Computed values

| crystal | space group | case | functional | remark | result | lab value |
|---|---|---|---|---|---|---|
| vacancy-ordered double perovskite cesium hexachloromolybdate(IV) | Fm3̄m | (111) slab, thickness t = 6.1 Å | r²SCAN | - | ionization potential (IP) 5.49 eV | - |
| Ga4Se3S | P3m1 | neutral Se vacancy (site 2 of 3), under +2% of biaxial strain in the (0001) plane, 32-atom cell | PBE+D3(BJ) | - | mean outward relaxation of the nearest neighbours around the defect -0.184 angstrom; largest displacement of a host atom 0.187 angstrom | - |
| NaCl-type barium telluride | - | neutral barium-site vacancy, supercell of 32 atoms | AM05 | doubtful | total magnetic moment per cell 0.220 μB; maximum site-projected spin moment 0.018 μB | - |
| TaSnS2Se2 | Pm | neutral S-on-Se antisite (next to 2 Sn and 1 Ta), 24-atom cell, from the pure elements | r2SCAN+SOC | doubtful: it includes the strain energy of another functional's geometry | formation energy E_f -0.31 eV | - |
| alpha-germanium selenide | - | 2D sheet, 4-layer-thick film | optB86b-vdW | - | CBM depth below vacuum 3.83 eV | GeSe (Pnma): electron affinity 4.27 eV (ionisation energy less the band gap) |
| ordered Ge₀.₅Si₂.₅N₄ | Pm | neutral silicon antisite on the nitrogen site (site 8 of 8), supercell of 28 atoms | PBE0 | - | calculated gap between the highest occupied and lowest unoccupied levels 2.208 eV; total magnetic moment per cell 1 μB; maximum site-projected spin moment 0.262 μB | - |
| Be₃ZnO₄ | I4̄2m | neutral zinc-site vacancy, (001)-oriented, in-plane biaxial strain of +0.5%, supercell size 40 atoms | optB88-vdW | - | calculated maximum gap around the Fermi energy 4.437 eV; calculated gap between the highest occupied and lowest unoccupied levels 0.000 eV | - |
| MgCdAl4O8 | F-43m | - | AM05 | - | calculated energy band gap 3.56 eV | - |
| MnBi₂Se₄ | P1̄ | - | GGA-PBEsol | not the ground state | maximum site-projected spin moment 4.137 μB | MnBi2Se4 (C2/m): ordered moment 3.45 μB (single crystal, for Mn, 4.2 K, single-crystal neutron diffraction) |
| CdMnS2 | R3m | (11-20) surface, 8.2 Å film | HSE | not the ground state | calculated energy band gap 2.22 eV | bulk Mn0.5Cd0.5S (alloy): optical gap 2.24 eV (powder, direct-gap plot, (αhν)^2, diffuse reflectance Tauc plot) |
| ordered In₀.₅Al₁.₅O₃ | R3 | - | r²SCAN | - | average volume per atom 9.4 Å³/atom | - |
| GeSi₂N₄ | Imma | aluminum on the germanium site, 1 in every 4 substituted | GGA-PBE | doubtful: it includes the strain energy of another functional's geometry | substitution energy -1.61 eV | - |
| Fe | - | (111) film, about 8 Å thick | GGA-PBE | - | DOS within ~0.2 eV of EF 1.099 states/eV per atom; DOS spin polarization near EF 8.19 %; maximum site-projected spin moment 2.809 μB | - |
| rock salt scandium nitride | Fm3̄m | (001) slab, thickness t = 6.8 Å | GGA-PBE | - | CBM depth below vacuum 3.33 eV | - |
| bismuth telluride (Bi₂Te₃) | R3̄m | - | PET-OMAD-S+D3(BJ) (machine-learned potential) | - | average volume per atom 31.5 Å³/atom | volume 33.87 Å³/atom (diffraction) |
| InCu₃O₂ | R3̄m | - | WC | - | formation energy from the elements -0.38 eV per atom | - |
| hcp ruthenium | - | substitutional platinum, 1 in every 36 substituted | r²SCAN | - | DOS within ~0.4 eV of EF 0.790 states/eV per atom | - |
| PbSn4Se5 | I4/mmm | - | GGA-PBEsol | - | cell parameter a 4.221 angstrom; unit-cell parameter c 29.92 angstrom; ρ 6.708 g cm⁻³; mean nearest-neighbour (NN) spacing 2.965 angstrom; separation of the closest pair of atoms 2.951 angstrom | - |
| BiSbI6 | R3 | sheet, 2 layers | MACE-MPA-0+D3(BJ) (machine-learned potential) | - | energy of cleavage 0.21 J m⁻² | - |
| 3R-molybdenum ditelluride | - | 2D sheet, 2-layer-thick film | r²SCAN | doubtful | CBM depth below vacuum 3.91 eV | MoTe2 (P63/mmc): electron affinity 4.14 eV (film, 5.6 nm, UPS valence edge combined with the Tauc gap) |
| ordered Zn₀.₅Cd₀.₅O | - | slab model of the (110) surface, film thickness ~9 Å, {100}-oriented with respect to the parent cubic axes | GGA-PBEsol | - | electron work function 4.92 eV | - |
| AuAg | R3̄m | (112̄0) slab, thickness t = 7.3 Å | GGA-PBE | - | surface energy γ 0.89 J m⁻² | - |
| Bi₂Sb₂SeTe₅ | C2/m | - | SevenNet-0+D3(BJ) (machine-learned potential) | - | bulk elastic modulus 39 GPa | - |
| MgZr | R-3m | (11-20) surface, 6.1 Å film | LDA | doubtful: it includes the strain energy of another functional's geometry | surface energy γ 1.50 J m⁻² | - |